Benchmark for CH5BN2S (Pnma)

Volume: calculated: r²SCAN+rVV10 10.42 Å³/atom | experiment: 11.22 Å³/atom (diffraction)